Calculated properties

We ran DFT-PBEsol on ordered Al0.25In0.375Ga0.375N (No. 156) and found that its volume is 12.6 Å³ per atom.
We ran hybrid DFT (HSE06) on Ru2CuAl (No. 99) and found that its density of states within about 0.2 eV of the Fermi level is 0.309 states/eV per atom and its mean Fermi velocity is 2.981 10⁵ m/s.
When ordered Ca2NCl0.5I0.5 (No. 187) is calculated with PET-OMat-S (machine-learned potential), the lowest optical phonon at the zone centre (negative if imaginary) is 60.16 cm⁻¹.
When TaW4 (No. 166) (+1% (11-20) biaxial strain) is calculated with DFT-PBEsol, the volume is 16.2 Å³ per atom.
When TaRh2Al (No. 123) is calculated with PET-MAD-S 1.6 (machine-learned potential), the energy of formation is -0.82 eV per atom.
As measured, unstrained Ba3SrTa2O9 (P63/mmc) has a volume of 16.34 Å³/atom (diffraction). We ran PET-OMat-S (machine-learned potential) on Ba3SrTa2O9 (No. 164) (-2% (0001) biaxial strain) and found that its volume is 15.8 Å³ per atom.
When Na2TeBr6 (No. 225) is calculated with DFT (r2SCAN), the volume is 33.4 Å³ per atom.
We ran PET-OMat-S (machine-learned potential) on Mg6SeTe5 (R3) (+3% biaxial strain in the (10-10) plane) and found that its volume is 34.2 Å³ per atom.